Calculated properties

Crystal	Space group	Case	measured	Theory	Remark	Result
LuFeBC	P4mm	-	-	MACE-MPA-0 (machine-learned potential)	-	lowest optical phonon frequency at Γ (imaginary shown as negative) 32.87 1/cm
α-LiAlO2	R-3m	-0.5% uniaxial strain along [0001]	unstrained LiAlO2 (P41212): volume 10.43 Å³/atom (345 K, diffraction)	RPBE	-	V/N 8 Å³/atom
Al6P5As	C222	-	-	SCAN	doubtful: it includes the strain energy of another functional's geometry	formation energy -0.7 eV/atom
inverse Heusler Fe2NiSi	-	-	a = 5.671 Å (inverse Heusler, Hg2CuTi type, XRD refinement)	GGA-PBEsol	-	length of lattice vector a 5.565 Å; crystal density 7.651 g/cm³; mean nearest-neighbour distance 2.410 Å; minimum first-shell coordination distance d_min of Fe 2.410 Å; largest Fe–ligand distance in the first coordination shell 2.410 Å
tetragonal Zn3P2	-	biaxially strained by +0.8% in the (001) plane	-	PET-OMAD-S (machine-learned potential)	-	E(ε) − E(0) 0.725 meV/atom; mean in-plane stress (negative in compression) 0.806 GPa
HfCo2Si	P4/mmm	ε_[110] = +0.5%, uniaxial	-	CHGNet 0.3.0 (machine-learned potential)	doubtful: it relaxed to a cell whose proportions differ from the given one's by over 8%	V/N 13 Å³/atom
ordered CdS0.6Se0.4	I-4m2	-	-	GGA-PBEsol	-	formation energy -0.6 eV/atom
WSe2	-	2D slab	-	r²SCAN	-	calculated band gap 1.6 eV
Co6Pd	C2/m	biaxially strained by +2.4% in the (001) plane	-	GGA-PBEsol	doubtful	E(ε) − E(0) 12.14 meV/atom
HfNF	F-43m	-	-	GGA-PBE	-	electron effective mass 1.11 m0
Ta2Ru3Co3	Pmmm	-	-	GGA-PBE	-	V/N 13 Å³/atom
Ba2LaTaO6	P4/mmm	-	-	MACE-MPA-0 (machine-learned potential)	-	V/N 17 Å³/atom
Pb2OFCl	Cmme	biaxially strained by +2.4% in the (001) plane	Pb2OFCl (Cmme): a = 5.729, b = 12.56, c = 5.729 Å (diffraction, on the paper's own axes)	GGA-PBE	-	length of lattice vector a 5.975 Å; unit-cell parameter b 13.15 Å; c-axis lattice parameter 5.820 Å; crystal density 7.043 g/cm³; mean nearest-neighbour distance 2.555 Å; minimum first-shell coordination distance d_min of O 2.352 Å
CaCd2As2	P-3m1	-	volume 23.99 Å³/atom (diffraction)	PBEsol+D3(BJ)	-	V/N 22 Å³/atom
Na5FeGe2O8	C2	-	-	PBE+U	-	length of lattice vector a 8.078 Å; unit-cell parameter b 8.114 Å; c-axis lattice parameter 7.315 Å; conventional unit-cell parameter β 90.10 deg
ordered WS0.75Se1.25	P3m1	ε_[0001] = +1.5%, uniaxial	-	rev-vdW-DF2	-	V/N 20 Å³/atom
SiPb	P63mc	-	-	GGA-PBE	-	formation energy 0.5 eV/atom
IrCu	P-6m2	in the unit cell of CoCu	-	GGA-PBEsol	-	D(E) averaged from about 0.2 eV below to about 0.2 eV above EF 0.864 states/eV per atom; average electron speed at the Fermi level 4.207 10⁵ m/s
La2MoN2O2	P-6m2	-	-	GGA-PBEsol	doubtful	degree of spin polarisation around EF -20.40 %
CrTaS2Se2	P3m1	-	-	r2SCAN+rVV10	-	formation energy -0.8 eV/atom
As2SeS2	-	2D slab, biaxial strain ε∥ = +1%	-	GGA-PBE	-	electron effective mass 1.16 m0
hcp Mg	-	-	volume 23.79 Å³/atom (diffraction)	GGA-PBE	-	V/N 23 Å³/atom
HgBrI	P-4m2	-	HgBrI (alloy, Cmc21): band gap 2.7 eV (approximate absorption edge from UV-vis diffuse reflectance)	GW (G0W0@PBE)	-	calculated band gap 1.7 eV
ordered HfSn0.5Ge0.5O4	Immm	ε_[100] = +1.2%, uniaxial	-	HSE06@PBE	-	calculated band gap 3.8 eV